DFT results

With DFT-LDA, we obtain for perovskite potassium magnesium fluoride (space group Pm-3m, cubic) a calculated energy band gap of 7.07 eV.

With hybrid DFT (HSE06), we obtain for half-Heusler GePdTi a calculated energy band gap of 1.01 eV.

With DFT (PBE), we obtain for antifluorite beryllium carbide a calculated energy band gap of 1.16 eV.

With GW (G₀W₀@PBE), we obtain for KTaO3 (space group Pm-3m) (+2.4% biaxial strain in the (001) plane) a calculated energy band gap of 3.18 eV. Measurements on unstrained KTaO3 (Pm-3m) find a band gap of 3.5 eV (powder, diffuse reflectance).

Calculations on CNaOP (space group R3m, rhombohedral) with hybrid DFT (HSE06) yield a calculated energy band gap of 3.45 eV.

With DFT (PBE), we obtain for wurtzite zinc sulfide (ε = -3% along [0001], all other strain components zero) a calculated energy band gap of 2.23 eV. Experiment gives unstrained ZnS (2H, P63mc) a band gap of 3.91 eV (2 K, gap at Gamma).

With hybrid DFT (HSE06), we obtain for As2BGa (space group R3m, rhombohedral) (ε = +3% along [0001], all other strain components zero) a calculated energy band gap of 0.76 eV.

With HSE06@PBE, we obtain for NaCl-type potassium bromide a calculated energy band gap of 5.59 eV. In experiments on KBr (Fm-3m), the band gap is 7.6 eV.